Simulation summary

formula & space group & system & theory & remark & result & experimental value \\
\hline
Ba$_8$SrPt$_4$ & P-1, #2 & neutral Ba interstitial (Ba$_{i}$), 26 atoms per supercell & HSE06 & - & density of states within about 0.4 eV of the Fermi energy 0.607 states/eV per atom & - \\
BaAgVTe$_3$ & P2$_1$/m, #11 & - & PBEsol & - & longitudinal wave velocity of the polycrystalline aggregate 3.175 km s⁻¹; polycrystalline transverse sound velocity 1.729 km s⁻¹; elastic Debye temperature θ$_D$ 190.0 K & - \\
Ba2Ir3O8 & C2/m & F substituting for O (site 2 of 3), 1 in 16 & PBEsol & - & substitution energy E$_{sub}$ -0.42 eV & - \\
(110)-oriented TiRuCoAl surface & F-43m, #216 & 10.4 Å slab & r2SCAN & - & avg. NN distance r$_{NN}$ 2.494 Å; z$_{max}$ − z$_{min}$ of the slab's atomic positions 8.538 Å; closest atom–atom distance 2.390 Å & - \\
cryolite (Na$_3$AlF$_6$) & - & substitutional Ge impurity at the Al site (GeAl), 1-in-4 replacement & HSE06 & - & unit cell dimension a 5.447 Å; length of lattice vector b 5.670 Å; c-axis lattice parameter 9.560 Å; average distance from the dopant site to its 6 nearest neighbors 1.979 Å; ΔV$_{atom}$/V$_{atom}$ 2.788 % & - \\
tetragonal perovskite SnTiO3 & P4mm & Cu substituting for Sn, 1 in 8 & DD-PBE0 & - & calculated largest energy gap near the Fermi level 1.788 eV; calculated electronic gap between occupied and empty levels 1.788 eV; total magnetization of the cell 1 Bohr magnetons; largest on-site spin moment 0.661 Bohr magnetons & undoped SnTiO3 (R-3): band gap = 1.82 eV (powder, diffuse reflectance) \\
Cd$_3$HgZnS$_5$ & P1, #1 & neutral vacant Cd site (VCd) (site 3 of 3), 30-atom cell, chemical potentials of the pure elements & PET-OMAD-S (machine-learned potential) & - & ΔE$_f$ 3.93 eV & - \\
PtCoO$_2$ & R-3m, #166 & substitutional W impurity at the Pt site (WPt), 1-in-7 replacement & r2SCAN & - & density of states within about 0.4 eV of the Fermi energy 0.257 states/eV per atom; near-E$_F$ spin polarization 39.55 %; total magnetization of the cell 2.291 Bohr magnetons & - \\
CuWO$_4$ & P2$_1$/c, #14 & - & r2SCAN & not the ground state & largest on-site spin moment 0.691 Bohr magnetons & CuWO4 (P-1): ordered moment = 0.67 μB (for Cu) \\
Ru$_5$Ir$_6$Co & Immm, #71 & - & PBEsol & - & bulk elastic modulus 350 GPa & - \\
(100)-oriented melilite-type Be$_2$Y$_2$SiO$_7$ surface & - & 3.6 Å slab & r²SCAN+D3(BJ) & - & ionization potential (IP) 6.24 eV & - \\
CaZrV2O8 & I-4m2 & (100) surface, 3.5 Å film & PBEsol & - & EA 4.34 eV & - \\